First-principles data

DFT (r2SCAN) run on VMo2 (I4/mmm, No. 139), neutral vacancy on the molybdenum sublattice, Mo-rich limit, 27-atom supercell finished: formation energy = 4.13 eV
DFT (r2SCAN) run on Zr2CoGe2 (C2/m), Hf substituting for Zr (15-fold site), 25% Hf finished: lattice parameter a = 9.865 angstrom, unit cell dimension b = 3.959 angstrom, c = 9.608 angstrom, ⟨d⟩ from the doped site to its 15 NNs = 3.026 angstrom, change in average atomic volume = -0.809 %
DFT-PBEsol run on Zr5Ru (C2/m) finished: density of states within about 0.2 eV of the Fermi energy = 1.188 states/eV per atom, arithmetic mean of the Voigt and Reuss shear moduli = 47.07 GPa, Young's modulus E in the Hill approximation = 123.9 GPa, isotropic Poisson ratio (VRH) = 0.316, longitudinal wave velocity of the polycrystalline aggregate = 4.799 km s⁻¹, shear sound speed (polycrystalline) = 2.490 km s⁻¹
DFT (r2SCAN) run on BaZrO3 (I4/mcm, No. 140), carbon substituting for oxygen (6-fold site), substitution level 1/24 finished: lattice parameter a = 5.935 angstrom, c = 8.545 angstrom, ⟨d⟩ from the doped site to its 2 NNs = 2.271 angstrom, change in average atomic volume = 1.233 %
PET-MAD-S 1.6 (machine-learned potential) run on TiTaSb (I4/mmm, No. 139) finished: ΔHf = -0.37 eV per atom
DFT (r2SCAN) run on NbFe8Al3 (P3m1, No. 156) finished: density of states within about 0.4 eV of the Fermi energy = 0.636 states/eV per atom, spin polarization P close to the Fermi level = -12.74 %, maximum local spin moment = 2.467 μ_B
DFT-PBEsol run on HfPt3Pd4 (010) surface (Immm, No. 71), 8.0 Å slab finished: density of states within about 0.2 eV of the Fermi energy = 0.939 states/eV per atom
rev-vdW-DF2 run on IrPb4 (P4/nbm) finished: density of states within about 0.4 eV of the Fermi energy = 0.501 states/eV per atom
HSE03 run on AgCrP2S6 (P2/c) (remark: not the ground state) finished: computed band gap Eg = 1.85 eV [observed: optical gap = 1.32 eV (300 K, absorption onset from transmission and reflection)]
DFT-PBEsol run on Y3GeC (Cmcm, No. 63) finished: ΔHf = -0.61 eV per atom
hybrid DFT (HSE06) run on BaIrPdIn2 (100) surface (P4/nmm, No. 129), 4.7 Å slab finished: computed band gap Eg = 0.00 eV
DFT (LDA) run on Al2O3 (010) surface (C2/c, No. 15), 11.5 Å slab finished: IP = 7.22 eV